At the LDA level, F2SeTeY2 in C2/m ((010) biaxial strain, ε = +1%) shows a volume of 21.6 Å³/atom.

According to r2SCAN, ordered CoSi1.5Ge0.5 in Pn-3m has a volume of 13.0 Å³/atom.

At the r2SCAN level, PtV in Cmmm shows a volume of 14.1 Å³/atom. Experiment gives PtV (P4/mmm) a volume of 14.08 Å³/atom (diffraction).

At the PBEsol level, α-Sn in Fd-3m (-0.8% uniaxial strain along [001]) shows a volume of 34.7 Å³/atom. Experimentally, unstrained Sn (Fd-3m) has a volume of 34.19 Å³/atom (diffraction).

At the r2SCAN level, Cd3Hg3SeTe5 in Pmm2 shows a volume of 34.3 Å³/atom.

At the r2SCAN+SOC level, Cd2Hg4STe5 in P3m1 (+1% axial strain in the [1-100] direction) shows a volume of 33.6 Å³/atom.

At the BEEF-vdW level, vanadium disulfide in P4_2/mnm shows a volume of 17.7 Å³/atom.

According to LDA, GaAl2P3 in P3m1 (+2% uniaxial strain along [0001]) has a volume of 20.3 Å³/atom.

According to PET-OMat-S (machine-learned potential), cassiterite (stannic oxide) (-0.8% axial strain in the [110] direction) has a volume of 12.6 Å³/atom. Experimentally, unstrained SnO2 (P42/mnm) has a volume of 11.92 Å³/atom (diffraction).

At the LDA level, CaSnSr in F-43m shows a volume of 36.6 Å³/atom. Measurements on CaSnSr (Pnma) find a volume of 35.12 Å³/atom (diffraction).

At the r2SCAN+rVV10 level, MnIr7 in Fm-3m (remark: not the ground state) shows a volume of 14.0 Å³/atom.

At the HSEsol level, RaMgPH in P3m1 (-0.5% biaxial strain in the (0001) plane) shows a volume of 21.8 Å³/atom.